formula	space group	case	experiment	theory	remark	result
Hg3S2Se	I-4m2, tetragonal	-	-	PET-OMat-S (machine-learned potential)	-	volume per atom 28.2 A^3/atom
C6Cl2N4S2	P2_1/c, monoclinic	external pressure of 2 GPa	-	HSE06+D3	-	maximum first-shell bond length around sulfur 1.580 angstrom; relative change in volume ΔV/V0 -12.35 %
Cu4AlGa2BS8	C2, monoclinic	-1.5% (001) biaxial strain, out-of-plane dimension fixed	-	SCAN+rVV10	-	calculated band-gap energy 1.91 eV
sodium mercury tin chloride (Na2HgSnCl6)	R3, rhombohedral	-	-	DFT (PBEsol)	-	C33 36.54 GPa; C44 9.21 GPa; ν_VRH 0.376; longitudinal sound speed in the polycrystalline material 3.247 km/s; polycrystalline transverse sound velocity 1.449 km/s; θD^el 163.8 K
cadmium cyanamide	P6_3/mmc, hexagonal	-	-	WC	-	calculated band-gap energy 1.96 eV
Sr-Zn-Al compound Sr2Zn3Al5	P-4m2, tetragonal	-	-	DFT (r2SCAN)	-	volume per atom 21.0 A^3/atom
Mg3RuPd2InPb2	Amm2, orthorhombic	-	-	DFT (PBEsol)	-	lowest Γ-point phonon frequency excluding acoustic modes (imaginary reported as negative) 66.91 cm⁻¹
Ti-Pt-Al compound Ti2PtAl3	Cmmm, orthorhombic	-	-	DFT-LDA	doubtful: it includes the strain energy of another functional's geometry	ΔHf -0.68 eV atom⁻¹
Mg-Mn-Ru-Ga compound MgMnRu4Ga2	P4/mmm, tetragonal	external pressure of 2.5 GPa	-	r2SCAN+rVV10	-	magnetization M 0.17 Bohr magnetons per atom
ordered Hg0.2Zn0.8S0.2Se0.8	R3m, rhombohedral	-	-	PET-MAD-S 1.6 (machine-learned potential)	-	K0 59 GPa
Li-Ir-Ni-Ga compound LiIrNiGa	F-43m, cubic	-	-	r2SCAN-L	-	volume per atom 12.3 A^3/atom
manganese boride (Mn5B2)	C2/c, monoclinic	+3% axial strain in the [010] direction	-	DFT-LDA	doubtful	magnetization M 0.27 Bohr magnetons per atom
Pt-Al compound Pt5Al3	Pbam, orthorhombic	-	formation enthalpy -704 kJ/mol, or -0.9121 eV/atom (quoted from the de Boer and Pretorius compilations)	r2SCAN+SOC	-	ΔHf -0.92 eV atom⁻¹
NaNCO	R3m, rhombohedral	-	-	DFT-LDA	-	calculated direct gap Eg,dir 4.355 eV
SnRe2S5Te	P3m1, trigonal	-	-	MS2	-	N(E) within ~0.2 eV of EF 0.595 states/eV per atom
Ca2HfSnPN3	Pm, monoclinic	-	-	DFT (r2SCAN)	-	mean distance between the hafnium site and the 3 closest atoms 2.128 angstrom
vanadium niobium tantalum oxide (VNbTaO6)	P4_2nm, tetragonal	-	-	DFT (r2SCAN)	not the ground state	density 6.745 g/cc; average nearest-neighbour interatomic distance 1.996 angstrom; cell parameter a 4.774 angstrom; unit-cell parameter c 9.090 angstrom; mean distance between the niobium site and the 6 closest atoms 2.006 angstrom
V-Al compound V2Al	I4/mcm, tetragonal	-	-	AM05	doubtful	energy per atom referenced to the I4/mmm structure 266.2 meV/atom
SnVF5	Immm	no spin	-	DFT (r2SCAN)	doubtful	total energy referenced to the ferromagnetically initialised calculation 1434 meV per V atom
barium titanium aluminum oxide (Ba3TiAl2O9)	P-3m1, trigonal	-	-	TPSS	doubtful: it includes the strain energy of another functional's geometry	ΔHf -2.82 eV atom⁻¹
BaLaCuS2Se	Cmcm	-1.5% biaxial strain in the (100) plane	-	DFT (PBEsol)	-	volume per atom 25.1 A^3/atom
Au-Sn-Bi compound Au2SnBi	Cm, monoclinic	-	-	rMS-RPBEl	doubtful: it includes the strain energy of another functional's geometry	ΔHf -0.16 eV atom⁻¹
In2ZrTiF10	C2/m	-	-	DFT (r2SCAN)	-	calculated band-gap energy 1.69 eV
In2Zr2Se3S3	Pm	-	-	DFT (r2SCAN)	-	mean distance between the indium site and the 6 closest atoms 2.760 angstrom
ZnHg3S4	P-43m	-	-	hybrid DFT (HSE06)	-	calculated direct gap Eg,dir 1.033 eV
Nb-W compound Nb4W5	P-3m1, trigonal	-	-	SCAN	-	volume per atom 16.5 A^3/atom
Ti3Ga7	C2/m	-	-	DFT (PBEsol)	-	N(E) within ~0.2 eV of EF 0.449 states/eV per atom
MnGeO4	C2/m	-	-	DFT (PBEsol)	doubtful: it includes the strain energy of another functional's geometry	ΔHf -1.63 eV atom⁻¹
niobium molybdenum oxide (Nb2MoO8)	Cmm2, orthorhombic	-	-	SCAN	-	ΔHf -2.52 eV atom⁻¹
Nb-Al compound Nb3Al2	P4/mbm, tetragonal	external pressure of 20 GPa	-	MS2	-	N(E) within ~0.2 eV of EF 0.358 states/eV per atom
LaRuSbO6	P312	-	-	DFT-LDA	-	highest spin magnetic moment among all atomic sites 1.405 Bohr magnetons
SiCl3	R-3, rhombohedral	-2.4% (0001) biaxial strain, out-of-plane dimension fixed	-	r2SCAN+D3(BJ)	-	strain energy 3.641 meV/atom; direction-averaged in-plane stress σip (positive for tension) -0.702 GPa